Simulation summary

| Compound | Symmetry | Case | Method | Remark | Result | observed |
|---|---|---|---|---|---|---|
| GeTiN₂ | R-3m | - | PBE | - | energy of formation -0.46 eV/atom | - |
| HfPtSi (hafnium platinum silicide) | Pnma | uniaxial strain ∥ [001]: +3% | PBEsol | - | volume 16.0 Å³/atom | unstrained HfPtSi (Pnma): volume 15.91 Å³/atom (diffraction) |
| La₂AsO₂ | I4/mmm | - | PBE | - | calculated band gap 0.00 eV | - |
| LaY₂LuO₆ (lanthanum yttrium lutetium oxide) | P3m1 | - | PBE | - | mean electron mass 1.71 m_e | - |
| InCl₃ (indium chloride) | - | 2D sheet, in the InBr₃ lattice | HSE06@PBE | - | calculated smallest direct gap 4.894 eV | - |
| spinel In₂ZnO₄ | - | - | PBE | - | volume 13.3 Å³/atom | - |
| BiNi₃F₁₂ (bismuth nickel fluoride) | Im-3m | - | PBE+U | - | largest spin moment on one atom 1.720 μB | - |
| MgCdO₂ (magnesium cadmium oxide) | P3m1 | - | r2SCAN | - | volume 14.0 Å³/atom | - |
| Bi₂FeAlO₆ (bismuth iron aluminum oxide) | Fm-3m | - | PBE | - | volume 11.0 Å³/atom | - |
| Ti₃Si₃N₈ | Pm | - | PBE | - | volume 12.3 Å³/atom | - |
| LiF (lithium fluoride) | - | - | RPBE+D3 | - | volume 8.4 Å³/atom | volume 8.17 Å³/atom (diffraction) |
| BaSrCuO3 | Imm2 | - | r2SCAN+D4 | doubtful: it includes the strain energy of another functional's geometry | energy of formation -2.25 eV/atom | - |
| rock-salt LiCl | Fm-3m | +2% biaxial strain in the (001) plane | PET-MAD-S 1.6 (machine-learned potential) | - | energy relative to the unstrained cell 2.600 meV/atom; mean in-plane stress, positive in tension 1.188 GPa | - |
| cubic Sr₂CaWO₆ | - | - | HSE06@PBE | - | calculated band gap 4.66 eV | Sr2CaWO6 (double perovskite, P21/c): band gap 3.51 eV (powder, optical gap quoted from earlier work) |
| shandite Co₃Sn₂S₂ | - | magnetic ordering: ferromagnetic | PBE | - | largest spin moment on one atom 0.357 μB | Co3Sn2S2 (rhombohedral shandite, R-3m): ordered moment 0.3 μB (for Co, earlier transport measurements as cited) |
| TiReSe₄ (titanium rhenium selenide) | P2₁/m | - | PBE+D3(BJ) | - | density 7.510 g/cm³; mean distance to the nearest neighbour 2.509 Å; lattice constant a 5.927 Å; lattice constant b 3.344 Å; lattice constant c 12.44 Å; β of the conventional cell 99.42 ° | - |
| Sr₃Ti₂SnO₉ (strontium titanium tin oxide) | P4/mmm | uniaxial strain ∥ [001]: -0.8% | PBE | - | mean electron mass 0.61 m_e | - |
| Ca₃SrS (calcium strontium sulfide) | Pm-3m | - | PBE | - | shear modulus (Hill average) 15.06 GPa; Young's modulus (Hill average) 37.75 GPa; elastic constant C11 42.35 GPa; elastic constant C12 17.07 GPa; elastic constant C44 16.94 GPa | - |
| BC₂As | Pmm2 | - | PBEsol | - | lowest optical phonon at the zone centre (negative if imaginary) 335.2 cm⁻¹ | - |
| KScO₂ (potassium scandium oxide) | R-3m | [1-100] axis strained by +3%, remaining dimensions unchanged | PBEsol | - | energy relative to the unstrained cell 7.837 meV/atom; uniaxial stress, positive in tension 6.343 GPa | - |
| alpha-quartz-type BeF₂ | - | - | GW (G0W0@PBE) | - | calculated band gap 12.95 eV | - |
| NbW₃C₄ (niobium tungsten carbide) | Imm2 | - | PBE | - | volume 10.8 Å³/atom | - |
| Ca₃PSb | Pmm2 | -0.75% (010) biaxial strain | PBEsol | - | lowest optical phonon at the zone centre (negative if imaginary) 64.14 cm⁻¹ | - |
| Ge₅Si₃ | Cm | uniaxial strain ∥ [100]: +3% | HSE06@PBE | - | calculated band gap 0.78 eV | - |
| InBr (indium bromide) | Cmcm | uniaxial strain ∥ [100]: +1% | LDA | - | lowest optical phonon at the zone centre (negative if imaginary) 23.49 cm⁻¹ | - |
| TiN (titanium nitride) | - | [001], [110] shear strain component = +4.5% | PBE | - | lowest optical phonon at the zone centre (negative if imaginary) 496.8 cm⁻¹ | - |
| alpha-cristobalite-like CO₂ | - | -2.4% (001) biaxial strain | r2SCAN | - | mean electron mass 0.84 m_e | - |
| quartz (SiO₂) | P3₂21 | -1.5% (0001) biaxial strain | PBEsol | - | strain normal to the (0001) plane 0.282 % | - |
| PbGeO₂ | Cm | pressure: 8 GPa | rev-vdW-DF2 | doubtful | hole mass (harmonic mean over directions) 2.063 m_e | - |
| Sb₂PI | P3m1 | pressure: 6 GPa | LDA | - | calculated band gap 0.00 eV | - |
| CoFe | R-3m | - | PBE | - | density of states within about 0.2 eV of the Fermi level 1.090 states/eV per atom; mean Fermi velocity 2.888 10⁵ m/s; spin polarisation near the Fermi level -63.95 %; largest spin moment on one atom 2.488 μB; energy relative to the Cmmm structure 72.25 meV/atom | CoFe (Pm-3m): ordered moment 2.8 μB (for Fe, ordered alloy, approximate, neutron diffraction and magnetization) |
| LuTaO₄ (lutetium tantalum oxide) | P-4m2 | - | LDA | without LO-TO splitting | top optical phonon 691 cm-1 | - |